Simulation summary

At the DFT (LDA) level, As4CdGa2Sn [I-42m, tetragonal] shows a calculated E_gap of 0.00 eV.
At the DFT-PBEsol level, Ge2NiPdSi2 [R-3m, rhombohedral] (with the lattice vectors of CoNiGe2Si2) shows a lowest optical phonon frequency at Γ (imaginary shown as negative) of 59.37 1/cm.
At the PET-MAD-S 1.6+D3(BJ) (machine-learned potential) level, Al3Ga2InSb6 [P3m1, trigonal] (-2% equibiaxial strain in (11-20)) (remark: without LO-TO splitting) shows an ω_max(Γ) of 338 1/cm.
According to DFT (r2SCAN), BaN4Sn2Sr [I-4, tetragonal] (uniaxial strain ∥ [110]: +1%, transverse dimensions constant) has a lowest optical phonon frequency at Γ (imaginary shown as negative) of 102.4 1/cm, a direction-averaged optical dielectric constant of 6.096 and a n_∞ (orientational average) of 2.469.
At the GAM level, CdCsF6RbZn [F-43m, cubic] shows a conduction-band effective mass of 0.44 m_0.
According to PBEsol+SOC, AlCHf2 [R-3m, rhombohedral] has a density of states N(E) averaged over approximately E_F ± 0.2 eV of 0.290 states/eV per atom and a mean magnitude of the group velocity on the Fermi surface of 5.473 10⁵ m/s.
At the DFT-PBEsol level, löllingite (As2Fe) (at 2 gigapascals) shows a Debye temperature from elastic wave velocities of 541.7 K. Experimentally, As2Fe (Pnnm) at ambient pressure has a Debye temperature of 510 K (single crystal, calorimetric, specific heat).
At the B1WC level, AlO4Sb [P21/c, monoclinic] (with the lattice vectors of ScSbO4) shows a calculated minimum direct band gap of 2.121 eV.
According to DFT-PBEsol, reidite-type HfO4Si has a volume of 9.6 Å³/atom. In experiments on HfO4Si (I41/amd), the volume is 10.73 Å³/atom (diffraction).
At the DFT-PBEsol level, Al6CoSi2 [P-62m, hexagonal] shows a c33 of 186.9 GPa, a c44 of 65.73 GPa, a Poisson's ratio (Voigt–Reuss–Hill average) of 0.222, an aggregate compressional wave velocity V_P of 7.716 km/s, a polycrystalline shear wave velocity of 4.611 km/s and a Debye temperature from elastic wave velocities of 614.6 K.
At the r²SCAN+rVV10 level, InNi2Pd [P4/mmm, tetragonal] shows a magnetization M of 0.21 μ_B/atom.
At the PET-OMAD-S (machine-learned potential) level, Ga3PBi2 [P3m1] shows a c44 of 19.25 GPa, a Poisson's ratio (Voigt–Reuss–Hill average) of 0.313, an aggregate compressional wave velocity V_P of 3.354 km/s, a polycrystalline shear wave velocity of 1.750 km/s and a Debye temperature from elastic wave velocities of 193.2 K.
According to SCAN+rVV10, Ag2F6HgMg [R-3, rhombohedral] has a volume of 13.2 Å³/atom.
At the DFT-PBEsol level, Al2Au3Ta [P4/mmm, tetragonal] (remark: doubtful) shows a λ_e-ph of 0.539.
According to WC, Al3CoTa2 [R-3m, rhombohedral] has an enthalpy of formation of -0.40 eV atom⁻¹.
At the hybrid DFT (HSE06) level, W3Fe5 [P4/mmm] (remark: without LO-TO splitting) shows an ω_max(Γ) of 319 1/cm.
According to MACE-MPA-0 (machine-learned potential), S3SbY4 [Cmmm, orthorhombic] has a G_VRH of 44.08 GPa, a Hill-averaged Young's modulus of 111.2 GPa, a Poisson's ratio (Voigt–Reuss–Hill average) of 0.261, an aggregate compressional wave velocity V_P of 5.175 km/s, a polycrystalline shear wave velocity of 2.941 km/s and a Debye temperature from elastic wave velocities of 340.5 K.
At the MACE-MPA-0 (machine-learned potential) level, Be3ZnSeTe3 [Pm] shows a volume of 23.1 Å³/atom.
According to hybrid DFT (HSE06), MoFe3Si2 [P4/mmm] (+0.8% uniaxial strain along [001]) has a density of states N(E) averaged over approximately E_F ± 0.2 eV of 0.267 states/eV per atom, a strain energy per atom of 0.964 meV atom⁻¹ and a uniaxial tensile stress (negative in compression) of 3.521 GPa.
At the DFT-PBEsol level, GePb4Se2Te3 [R3m, rhombohedral] (remark: doubtful) shows a lattice thermal conductivity perpendicular to the c axis at 300 K of 0.993 W/(m K).
At the PET-OMat-S (machine-learned potential) level, Se6SnTaTi [P3m1, trigonal] (remark: doubtful: it includes the strain energy of another functional's geometry) shows an enthalpy of formation of -0.70 eV atom⁻¹.
At the DFT-PBEsol level, Al3Cd2La6Zn [Cmmm, orthorhombic] shows a density of states N(E) averaged over approximately E_F ± 0.4 eV of 0.815 states/eV per atom, a G_VRH of 23.09 GPa, a Hill-averaged Young's modulus of 60.12 GPa, a highest phonon frequency at q = 0 for the cell used in the calculation of 230.8 1/cm, a La2AlCd–La2AlZn mixing energy (P4/mmm endmembers as reference) of 6.915 meV atom⁻¹ and a Poisson's ratio (Voigt–Reuss–Hill average) of 0.302.
At the DFT-PBEsol level, Au [Im-3m, cubic] shows a density of states N(E) averaged over approximately E_F ± 0.4 eV of 0.277 states/eV per atom.
According to DFT (r2SCAN), ScRuPtSn [I-4m2] has a ρ_0λ within the basal plane of 67.78 10⁻¹⁶ Ω m² and a ρλ product along [001] of 6.361 10⁻¹⁶ Ω m².
At the DFT-PBEsol level, Al2AsSb [P3m1] (-0.5% biaxial strain in the (0001) plane) shows a volume of 25.7 Å³/atom.
According to DFT (r2SCAN), Cu3O5Sr2 [Cmmm, orthorhombic] has an enthalpy of formation of -1.68 eV atom⁻¹.
According to rVV10, O4Sn3 [P21/c, monoclinic] (remark: without LO-TO splitting) has an ω_max(Γ) of 654 1/cm. Measurements on O4Sn3 (monoclinic, P21/c) find a highest zone-centre phonon of 700 cm⁻¹ (film, 295 K, Raman).
According to DD-r²SCANH, HgMgTe4Zn2 [I-42m, tetragonal] has a calculated E_gap of 2.06 eV.
According to hybrid DFT (HSE06), Ba4InSb4Tl3 [Cm, monoclinic] has a calculated E_gap of 1.01 eV.
At the hybrid DFT (HSE06) level, Ni3Sn [I4/mmm, tetragonal] (-3% equibiaxial strain in (110)) shows a calculated E_gap of 0.00 eV. When unstrained Ni3Sn (P63/mmc) is measured, the band gap is 0 eV (a metal, no gap).
According to PET-OMat-S+D3(BJ) (machine-learned potential), N2SiZn [R3m, rhombohedral] (-1% equibiaxial strain in (10-10)) has a strain energy per atom of 2.331 meV atom⁻¹ and a mean in-plane stress (negative in compression) of -3.616 GPa.
At the DFT (LDA) level, PSc2Sn [R-3m, rhombohedral] shows a volume of 20.3 Å³/atom.